First-principles data

| Compound | Symmetry | System | Method | Remark | Result | experiment |
|---|---|---|---|---|---|---|
| tetragonal Ba2ZrSnO6 | P4/mmm | - | HSE06@PBE | - | calculated band gap 5.4 eV | BaZr0.5Sn0.5O3 (alloy, Pm-3m): band gap 4.2 eV (UV-vis diffuse reflectance at room temperature) |
| Sc2AlN3 | C2/m | - | GGA-PBEsol | - | hole effective mass m_h* harmonically averaged over directions 0.398 m₀ | - |
| monoclinic Ga3AlB2AsSb5 | Cm | - | LDA | - | ΔH_f 0.1 eV/atom | - |
| tetragonal FeNi4 | I4/m | neutral vacancy on the iron sublattice (V_Fe), 30-atom supercell, Fe-rich conditions | SevenNet-0 (machine-learned potential) | - | defect formation enthalpy ΔH_f 1.4 eV | - |
| tetragonal TaNbRu6 | P4/mmm | - | r²SCAN | - | cell parameter a 3.875 angstrom; unit-cell parameter c 7.757 angstrom | - |
| trigonal Cs2PtC2 | P-3m1 | - | PET-MAD-S 1.6 (machine-learned potential) | - | volume per atom 29 A^3/atom | volume 28.71 Å³/atom (diffraction) |
| α-Ti | - | hafnium at a substitutional site (Hf_Ti), with 2.78% hafnium | revPBE | - | mean density of states in a window of roughly ±0.4 eV centred on E_F 1.171 states/eV per atom | - |
| orthorhombic Ni2CuSn | Ama2 | - | MACE-MPA-0 (machine-learned potential) | - | isotropic shear modulus μ (Hill approximation) 52.02 GPa; Young's modulus E in the Hill approximation 138.8 GPa | - |
| rhombohedral Pb4SnSe5 | R-3m | (010) facet, slab thickness = 4.3 Å | LAK | doubtful: it includes the strain energy of another functional's geometry | γ_surf 0.1 J m⁻² | - |
| orthorhombic Ti3Co2NiSi3 | Amm2 | - | GGA-PBE | - | calculated band gap 0.0 eV | - |
| TaWMo2S8 | P-6m2 | neutral S vacancy (site 4 of 4), 36-atom cell | PBE+D3(BJ) | doubtful | mean density of states in a window of roughly ±0.4 eV centred on E_F 0.213 states/eV per atom | - |
| YNi5 | P6/mmm | Sr substituting for Y, 1 in 6 | r²SCAN | - | mean density of states in a window of roughly ±0.4 eV centred on E_F 0.903 states/eV per atom; spin polarization ratio near the Fermi energy -50.27 %; maximum site-projected spin moment 0.468 μ_B | - |
| hexagonal ScY2AlO6 | P-6m2 | (11-20) facet, slab thickness = 3.5 Å | r2SCAN+D3(BJ) | - | ionization potential 6.1 eV | - |
| VTaO4 | F222 | - | r²SCAN | - | net spin moment 0.3 μB/atom | - |
| orthorhombic Nb3Al5 | Pmmm | neutral vacancy on the aluminum sublattice (V_Al) (site 1 of 4), 32-atom supercell, Nb-rich conditions | GGA-PBEsol | - | defect formation enthalpy ΔH_f 2.0 eV | - |
| epsilon-InSe | P-6m2 | neutral native indium interstitial (In_i), in-plane strain: +2% biaxial, plane: (0001), cell size: 32 atoms, μ_Se at the Se-rich limit | LDA | doubtful: it includes the strain energy of another functional's geometry | defect formation enthalpy ΔH_f 1.9 eV | - |
| monoclinic GaAl3B2As6 | Cm | neutral native gallium interstitial (Ga_i), 36-atom cell, μ_i = μ_i(pure element) | GGA-PBE | - | defect formation enthalpy ΔH_f 1.9 eV | - |
| CdI2-type SnSe2 | - | sheet, 3 monolayers | PBE+D3(BJ) | - | ionization potential 5.9 eV | - |
| trigonal CaZn2As2 | P-3m1 | (11-20) facet, slab thickness = 8.4 Å | HSE06@PBE | - | ionization potential 4.6 eV | - |
| rhombohedral SnGeSeTe | R3m | - | optB88-vdW | doubtful: it includes the strain energy of another functional's geometry | ΔH_f -0.3 eV/atom | - |
| rhombohedral LaNi2Si | R-3m | neutral vacancy on the lanthanum sublattice (V_La), 32-atom simulation cell | GGA-PBEsol | - | mean density of states in a window of roughly ±0.4 eV centred on E_F 0.701 states/eV per atom | - |
| hexagonal InBi | P6_3/mmc | (10-10) facet, slab thickness = 10.8 Å | GGA-PBEsol | - | γ_surf 0.4 J m⁻² | - |
| orthorhombic Ga4P2AsSb | Amm2 | germanium-on-arsenic substitution (Ge_As), substituted fraction x = 1/4 | GGA-PBE | - | substitutional energy 0.9 eV | - |
| Ti7WC4 | R3m | Cl substituting for C (next to 6 Ti), 1 in 8 | r²SCAN | - | mean density of states in a window of roughly ±0.4 eV centred on E_F 0.701 states/eV per atom | - |
| Ni | R-3m | neutral H interstitial, under +1.6% of biaxial strain in the (111) plane, 27-atom cell, from the pure elements | GGA-PBEsol | doubtful: it includes the strain energy of another functional's geometry | defect formation enthalpy ΔH_f -0.4 eV | - |
| hexagonal Li5Mg | P-62m | (10-10) facet, slab thickness = 4.6 Å | GGA-PBEsol | - | γ_surf 0.5 J m⁻² | - |
| rhombohedral PtHg2GaPb2 | R-3m | neutral vacancy on the lead sublattice (V_Pb), 24-atom simulation cell | LDA | - | mean density of states in a window of roughly ±0.4 eV centred on E_F 0.420 states/eV per atom | - |
| CrTiN2 | P4/mmm | (110) surface, 6.2 Å film | GGA-PBEsol | - | γ_surf 1.4 J m⁻² | - |
| trigonal Mo2SSe3 | P3m1 | neutral interstitial lithium (Li_i), 24-atom cell, μ_i = μ_i(pure element) | MACE-MPA-0 (machine-learned potential) | doubtful: it includes the strain energy of another functional's geometry | defect formation enthalpy ΔH_f -0.7 eV | - |
| Ga3P2As | I-4m2 | (100) surface, 7.8 Å film | GGA-PBEsol | - | average nearest-neighbor distance ⟨d_NN⟩ 2.350 angstrom; slab thickness d between the centres of the outermost atoms 6.387 angstrom; shortest nearest-neighbor distance 2.320 angstrom | - |
| orthorhombic Ta2O5 | Cmmm | - | LDA | - | cell parameter a 3.821 angstrom; b 12.95 angstrom; unit-cell parameter c 3.848 angstrom; density 7.706 g/cm^3; average nearest-neighbor distance ⟨d_NN⟩ 1.927 angstrom; shortest nearest-neighbor distance 1.895 angstrom | Ta2O5 (phase not stated): density 8.2 g/cm³ (given as specific gravity) |
| rhombohedral Li4NI | R-3m | neutral interstitial hydrogen (H_i), 24-atom simulation cell | HSE03 | - | calculated ε(lowest unoccupied) − ε(highest occupied) 0.000 eV | - |